Q: What does LDA give for Ga3Al2P2As3 in Cm?
A: The calculated widest gap near the Fermi level is 1.324 eV and the calculated gap between filled and empty levels is 1.324 eV.

Task: estimate the PBE0 result for a N-on-O substitution (site 2 of 7) in Li2Ti6O13 (lithium titanium oxide) in C2/m (7.69% N doping) (remark: doubtful).
Answer: calculated widest gap near the Fermi level 2.390 eV
Experiment gives undoped Li2Ti6O13 (C2/m) a band gap of 3.52 eV (powder).

Task: estimate the HSE12 result for Ga substituting for Cd in Cs2CdS2 in Ibam (1 in 6).
Answer: calculated widest gap near the Fermi level 2.567 eV, calculated gap between filled and empty levels 0.715 eV, net spin moment of the cell 1 μB and largest spin moment on one atom 0.240 μB

Task: estimate the HSE result for Y6CoI10 (yttrium cobalt iodide) in P-1 (remark: doubtful).
Answer: calculated widest gap near the Fermi level 0.756 eV

Q: What does BEEF-vdW give for LaF3 (lanthanum fluoride) in P-3c1?
A: The calculated widest gap near the Fermi level is 5.859 eV and the calculated gap between filled and empty levels is 5.859 eV.
When it is measured, the band gap is 9.7 eV.

Task: estimate the WC result for a Ba-on-La substitution in LaScB2O6 in R-3 (1 out of 4).
Answer: calculated widest gap near the Fermi level 4.533 eV and calculated gap between filled and empty levels 0.000 eV

Q: What does BEEF-vdW give for a neutral missing Se atom (site 4 of 4) in In8Te3Se4S in P3m1 (48-atom supercell)?
A: The calculated widest gap near the Fermi level is 0.367 eV and the calculated gap between filled and empty levels is 0.367 eV.

Task: estimate the HSE result for Ba2Mn2As2O in C2/m.
Answer: calculated widest gap near the Fermi level 1.631 eV, calculated gap between filled and empty levels 1.631 eV and largest spin moment on one atom 4.005 μB

Task: estimate the HSE result for a Se-on-S substitution (site 1 of 2) in Cd2OS in Cm (25% Se doping).
Answer: calculated widest gap near the Fermi level 0.921 eV and calculated gap between filled and empty levels 0.921 eV

Q: What does HSE give for a S-on-Se substitution in MgCd3SeTe3 in Amm2 (1 out of 4)?
A: The calculated widest gap near the Fermi level is 1.538 eV and the calculated gap between filled and empty levels is 1.538 eV.

Q: What does HSE give for a Si-on-O substitution in pyrite-type SnO2 in Pa-3 (3.12% Si doping)?
A: The calculated widest gap near the Fermi level is 1.609 eV and the calculated gap between filled and empty levels is 1.038 eV.
In the lab, undoped SnO2 (P42/mnm) shows a band gap of 3.5 eV (approximate).

Q: What does HSE give for MgY2SiO6 in R-3?
A: The calculated widest gap near the Fermi level is 6.908 eV and the calculated gap between filled and empty levels is 6.908 eV.